P4/nmm NdSF (001)/I4̄2d CuGaSe₂ (101); r²SCAN+rVV10 with HSE06 band edges (remark: 4f levels left out); Ev(NdSF) - Ev(CuGaSe₂) -1.56 eV; Ec(NdSF) - Ec(CuGaSe₂) -0.874 eV
Ir (111)/1L-MoS₂ junction; r²SCAN+rVV10; Wad (unrelaxed) 1.49 J/m²; out-of-plane spacing between the 2D layer and the electrode 2.28 Å; contact work function 5.60 eV; E_vac(with sheet) − E_vac(without sheet) -0.675 eV
R3c Ag₃AsS₃ (112̄0) covered by P6₃/mmc PtSn (101̄1); r²SCAN+rVV10 with HSE06 band edges (remark: this method failed a lab check: a barrier's change between two metals on one substrate); n-type Schottky barrier height 1.24 eV; p-type Schottky barrier height 0.538 eV
F4̄3m AlAs (110) covered by Pm3̄m CoGa (110); r²SCAN+rVV10 with HSE06 band edges (remark: this method failed a lab check: a barrier's change between two metals on one substrate); n-type Schottky barrier height 0.450 eV; p-type Schottky barrier height 1.53 eV
Fm-3m VN(100) on Fm-3m SnTe(100); r²SCAN+rVV10 (remark: this method failed a lab check: work of separation); work of separation 0.651 J/m²
Rh (111)/Sr-terminated SrZrO₃ (101) interface; r²SCAN+rVV10 with HSE06 band edges; n-type Schottky barrier height 2.26 eV
Re–InAlAs₂ (001) interface; r²SCAN with HSE06 band edges (remark: this method failed a lab check: a barrier's change between two contacts on one III–V crystal; this method failed a lab check: a barrier's change between two nitrides or other such compounds on Si or Ge); n-type Schottky barrier height 0.587 eV; p-type Schottky barrier height 0.773 eV
Fm-3m Al(110) on Pnma Ir2Si(010), fit 3; r²SCAN+rVV10; work of separation 3.77 J/m²; closest atomic contact across the interface 2.40 Å; ΔΦ (Al relative to Ir₂Si) -1.06 eV
Fm-3m Al(100) on P-43n Ag3PO4(100); r²SCAN+rVV10 with HSE06 band edges (remark: this method failed a lab check: a barrier's change between two metals on one substrate); n-type Schottky barrier height 0.0468 eV; p-type Schottky barrier height 1.72 eV
LaN₃V (space group P1, triclinic); r2SCAN; bulk modulus 130 GPa
Ir (001)/tetragonal zirconia-type ZrO₂ (101) interface; r²SCAN+rVV10 (remark: this method failed a lab check: a work of adhesion's change between two substrates); work of separation 1.65 J/m²; W_adh (upper limit 2 × metal surface energy) 1.65 J/m²; equilibrium contact angle 122 deg
β-Al0.25Ga1.75O3/β-Al0.75In0.5Ga0.75O3 on β-Al1.25In0.5Ga0.25O3(010); a dielectric-dependent hybrid+SOC (remark: this method failed a lab check: barrier for holes); Ev(β-Al₀.₂₅Ga₁.₇₅O₃) - Ev(β-Al₀.₇₅In₀.₅Ga₀.₇₅O₃) -0.00127 eV
TaGe₂–SiGe (110) interface; r²SCAN with HSE06 band edges; n-type Schottky barrier height 0.587 eV; p-type Schottky barrier height 0.447 eV
Ir₂La₂Si (space group C2/c, monoclinic); r2SCAN; mass of Mg taken up in step 1 relative to initial sample mass 3.5 %
palladium diarsenide (space group Pa3̄, cubic); r2SCAN; atomic volume 18 Å³/atom [experiment: volume = 17.87 Å³/atom (diffraction)]
P2₁/m TaSe₃ (101̄)/P6₃22 CaTa₄O₁₁ (112̄0) stack; r²SCAN+rVV10; closest atomic contact across the interface 2.90 Å
P42/mnm MgF2(110) on R3c Ag3AsS3(11-20); r²SCAN+rVV10; work of separation 0.588 J/m²; closest atomic contact across the interface 2.33 Å; interface dipole barrier 0.461 eV
P4₂/mnm MoO₂ (101)/Fm3̄m Ca (110) stack; r²SCAN+rVV10; work of separation 3.42 J/m²; closest atomic contact across the interface 2.12 Å
BaCaGeS₄ (space group P2₁/m, monoclinic); an estimate of the branch point (r²SCAN+rVV10); charge neutrality level above the VBM 1.34 eV
Fm3̄m BaO (100)/F4̄3m BeSe (110) stack; r²SCAN+rVV10; work of separation 0.256 J/m²; closest atomic contact across the interface 3.45 Å; interface dipole barrier -0.360 eV
P4̄m2 Si₃Ge (112) [diamond structure (110)] covered by P6₃/mmc Be (0001); r²SCAN+rVV10 with HSE06 band edges (remark: this method failed a lab check: a barrier's change between two metals on one substrate); n-type Schottky barrier height 0.136 eV; p-type Schottky barrier height 0.689 eV
P6₃/mmc Zr (101̄1)/P1̄ In₄Sn₃O₁₂ (011̄) stack; r²SCAN+rVV10 (remark: this method failed a lab check: work of separation); work of separation 4.06 J/m²
Fm-3m Al(111) on Fm-3m YB12(100), fit 3; r²SCAN+rVV10; work of separation 2.49 J/m²; closest atomic contact across the interface 2.14 Å; ΔΦ (Al relative to YB₁₂) -1.08 eV
Fm3̄m YSb (100)/I4̄ BPO₄ (100) stack; r²SCAN+rVV10; closest atomic contact across the interface 2.48 Å; interface dipole barrier 0.976 eV